Simulation summary

## K2Li2RhO4 (C2/m, monoclinic)
HISS results
calculated gap between filled and empty levels: 2.201 eV
largest spin moment on one atom: 0.693 μB

## Y3Ni8Ga (Cm, monoclinic), neutral Y vacancy (next to 3 Ga, 12 Ni and 1 Y), vs. pure elements, 36 atoms/cell
DFT (r2SCAN) results
formation energy: 1.61 eV

## CaAg2Zn2 (I4/mmm, tetragonal)
DFT-PBEsol results
formation energy: -0.20 eV per atom

## InGa6P3Sb4 (Cm, monoclinic), neutral P antisite on the Ga site (site 3 of 6), vs. pure elements, 42 atoms/cell
optPBE-vdW results
remark: doubtful: it includes the strain energy of another functional's geometry
formation energy: 1.90 eV

## Li2PdI6 (P-31m, trigonal), two-dimensional (2D) nanosheet, 2-layer slab
rev-vdW-DF2 results
ionization potential: 6.27 eV

## TiNi2Si6 (C2/m)
mBEEF results
density of states within about 0.4 eV of the Fermi level: 0.388 states/eV per atom

## Ti2NbRuAl4 (Pmmm, orthorhombic)
hybrid DFT (HSE06) results
density of states within about 0.4 eV of the Fermi level: 0.490 states/eV per atom

## H4CuBO4Cl (P4/n)
r²SCAN+D3(BJ) results
largest spin moment on one atom: 0.750 μB

## MgZn3S2Te2 (P3m1), Al substituting for Mg (next to 3 S and 1 Te), 1 in 6
SCAN+rVV10 results
remark: doubtful
net spin moment of the cell: 0.330 μB
largest spin moment on one atom: 0.038 μB

## Ag2TeO3 (P21/c)
DFT (r2SCAN) results
volume: 15.2 Å³ per atom
expt.: volume 15.13 Å³/atom (diffraction)

## Nb4CrN5 (I4/m), (001) surface, 6.5 Å film
hybrid DFT (HSE06) results
work function: 2.84 eV

## Y2NiGe3 (P6/mmm, hexagonal), neutral Ni vacancy, vs. pure elements, 24 atoms/cell
hybrid DFT (HSE06) results
remark: doubtful: it includes the strain energy of another functional's geometry
formation energy: 1.08 eV

## RbCN5O2 (P1, triclinic), Si-for-N substitution (site 4 of 5), 1 in every 20 substituted
DFT (r2SCAN) results
calculated gap between filled and empty levels: 0.740 eV

## SrNi2Al9 (P6/mmm)
DFT (r2SCAN) results
density of states within about 0.4 eV of the Fermi level: 0.304 states/eV per atom

## SrPtCuZn (R3m, rhombohedral), neutral Sr self-interstitial, periodic cell with 32 atoms
HISS results
density of states within about 0.4 eV of the Fermi level: 0.311 states/eV per atom

## In7AlP8 (Fmm2), neutral P-on-In antisite (site 1 of 3), 32-atom cell
DFT (r2SCAN) results
net spin moment of the cell: 0.000 μB
largest spin moment on one atom: 0.000 μB

## AlPS4 (aluminium thiophosphate) (C2/m, monoclinic)
BLYP+D3 results
mean electron effective mass: 0.61 electron masses

## K2NiF4-type calcium orthosilicate, Co-for-Si substitution, 1 in every 5 substituted
HLE17 results
net spin moment of the cell: 2.999 μB
largest spin moment on one atom: 2.300 μB

## RbNaCdO2(001) slab (C2/c, monoclinic), film 4.8 angstroms in thickness
HSE12s results
calculated smallest direct gap: 2.479 eV

## Al2C (P-3m1), (11-20) surface, 6.2 Å film
DFT-PBEsol results
surface energy: 2.00 J/m²

## Al2SSe2 (I4_1md, tetragonal), Sb-for-S substitution, 1 in every 6 substituted
hybrid DFT (HSE06) results
remark: doubtful: it includes the strain energy of another functional's geometry
substitution energy: 2.55 eV

## Sc5Ir4Pd (P4/mmm), (110) surface, 4.5 Å film
DFT (r2SCAN) results
mean distance to the nearest neighbour: 2.677 Å
distance between the film's outermost nuclei: 2.369 Å
shortest distance between two atoms: 2.635 Å

## Li2MnF5 (C2/c), neutral F vacancy (next to 3 Li and 1 Mn), 32-atom cell
DFT (r2SCAN) results
mean outward shift of the defect site's first shell of neighbours: 0.267 Å
largest shift of a host atom: 0.412 Å

## SrPd4In (F-43m, cubic)
DFT (r2SCAN) results
density of states within about 0.4 eV of the Fermi level: 0.406 states/eV per atom

## BaIrO3 (barium iridium trioxide) (C2/c, monoclinic), Lu-for-Ba substitution (10-fold site), 1 in every 6 substituted
DFT (r2SCAN) results
density of states within about 0.4 eV of the Fermi level: 0.555 states/eV per atom

## ScAgAs2, (101) film, about 11 Å thick (on the ordered crystal's own axes), with Cd for the outermost Ag
DFT (r2SCAN) results
work function: 3.35 eV

## pyrite-type plumbic oxide (Pa-3, cubic)
mBEEF results
calculated gap between filled and empty levels: 0.000 eV

## RuBiAs(010) slab (P2_1/c, monoclinic), film 9.7 angstroms in thickness
PET-MAD-S 1.6 (machine-learned potential) results
surface energy: 1.11 J/m²

## Y4CoGa3 (Pmm2), neutral Co-on-Ga antisite (site 2 of 3), 32-atom cell
r²SCAN+rVV10 results
density of states within about 0.4 eV of the Fermi level: 0.924 states/eV per atom

## W2Fe3P (P6_3/mmc, hexagonal), neutral P vacancy, periodic cell with 36 atoms
PBEsol+DMFT results
largest lasting moment of a d shell in the paramagnet: 1.168 μB
largest instantaneous moment of a d shell: 2.068 μB

## Sb2SnSe5 (P1, triclinic)
vdW-DF2 results
calculated widest gap near the Fermi level: 1.211 eV
calculated gap between filled and empty levels: 1.211 eV

## NiAu(001) slab (P4/nmm, tetragonal), film 6.9 angstroms in thickness
EAM (force field) results
surface energy: 1.04 J/m²